Simulation summary

[rVV10] ordered ReSe₀.₅Te₁.₅ [P1̄], neutral native rhenium interstitial (Reᵢ), 36-atom cell (remark: doubtful: the moment doesn't fit the electron count, so bands are partly filled on this k-mesh): net spin moment of the cell = 0.833 μB, largest spin moment on one atom = 0.296 μB
[HISS] Cu₂Se₄Si [I4̄2m], sulfur substitutional on selenium (S(Se)), 1 in 20: density of states within about 0.4 eV of the Fermi level = 0.583 states/eV per atom
[HSE06] Al₃LaPt₂ [P6/mmm]: density of states within about 0.4 eV of the Fermi level = 0.422 states/eV per atom
[r2SCAN] HfN₈Nb₅Ta₂ [P1], neutral missing nitrogen atom (v(N)) (site 7 of 8), 32-atom cell: mean outward shift of the defect site's first shell of neighbours = -0.005 Å, largest shift of a host atom = 0.035 Å
[WC] CdLu, (110)-oriented film, about 13 Å thick, with In for the outermost Cd: density of states within about 0.2 eV of the Fermi level = 0.929 states/eV per atom
[r2SCAN] CuLaNi₄ [P6̄m2], neutral missing lanthanum atom (v(La)), 36-atom cell: density of states within about 0.4 eV of the Fermi level = 0.829 states/eV per atom, spin polarisation near the Fermi level = -53.22 %, net spin moment of the cell = 8.474 μB, largest spin moment on one atom = 0.539 μB
[HSE06] (110)-oriented CrTa₄W surface [P4/mmm], 9.0 Å film: calculated band gap = 0.00 eV
[WC] BiHSrZn [P3m1], neutral missing hydrogen atom (v(H)), 36-atom cell, from the pure elements (remark: doubtful: it includes the strain energy of another functional's geometry): formation energy = 0.72 eV
[HSE06] RbAcIn2Br6 [R3], Mg substituting for In (site 1 of 2), 1 in 6 (remark: doubtful: it includes the strain energy of another functional's geometry): substitution energy = 0.12 eV
[HSE06+D3(BJ)] NPuTe [P4/nmm], antimony substitutional on tellurium (Sb(Te)), 25% Sb: net spin moment of the cell = 16.69 μB, largest spin moment on one atom = 3.983 μB
[mBEEF] (100)-oriented MgPbS₂ surface [C2/m], 5.6 Å film (remark: doubtful: it includes the strain energy of another functional's geometry): surface energy = 0.11 J/m2
[EV93] MoNb₂TaW₂, (100)-oriented film, about 10 Å thick (on the ordered crystal's own axes), with Al for the outermost Mo: density of states within about 0.2 eV of the Fermi level = 0.953 states/eV per atom
[HISS] (010)-oriented PtSn4-type IrSn₄ surface, 23.0 Å film: calculated band gap = 0.00 eV [lab value: bulk IrSn4 (I41/acd): band gap 0 eV (a metal, no gap)]
[HSE06] F₆SrTi [R3̄m]: lattice constant a = 7.208 Å, lattice constant c = 7.048 Å, density = 3.920 g/cm³, mean distance to the nearest neighbour = 1.964 Å, mean distance from Sr to its 12 nearest neighbours = 2.748 Å
[r2SCAN] ZrIrSn [P-62c], Pt substituting for Ir (10-fold site), 1 in 12: density of states within about 0.4 eV of the Fermi level = 0.323 states/eV per atom
[PBEsol] Hf₃N₆NbSc₂ [C2/m], sulfur substitutional on nitrogen (S(N)) (site 1 of 2), 1 in 18: density of states within about 0.4 eV of the Fermi level = 0.265 states/eV per atom